Simulation summary

According to PBE+D3, zinc-blende CuCl (remark: without LO-TO splitting) has a top optical phonon of 161 cm⁻¹. Experiment gives it a highest zone-centre phonon of 173 cm⁻¹ (single crystal, 80 K, Raman).
At the BEEF-vdW level, orthorhombic TiOCl (Pmmn, no. 59) shows a calculated band gap of 0.00 eV. In the lab, it shows a band gap of 2.0 eV (orthorhombic FeOCl type, optical spectroscopy).
At the r2SCAN-L level, 1T-PtS2 (P-3m1) shows a calculated least direct gap of 1.22 eV.
At the PBEsol level, trigonal CsTa3O6(SeO3)2 (P-3m1, trigonal) shows an energy of formation of -2.20 eV per atom.
At the HSE06 level, orthorhombic Cs$_2$Sb (Pnma, no. 62) shows an energy of formation of -0.47 eV per atom.
According to r2SCAN, orthorhombic Cu$_2$MgSiS$_4$ (Pmn2$_1$, no. 31) has a volume of 18.7 Å³ per atom. Experiment gives it a volume of 18.83 Å³/atom (293 K, diffraction).
At the r2SCAN-L level, tetragonal CoGa$_3$ (P4$_2$/mnm, no. 136) shows a net moment of 0.00 μB per atom.
At the HSE06 level, lawrencite (FeCl$_2$) shows a static permittivity of 5.6.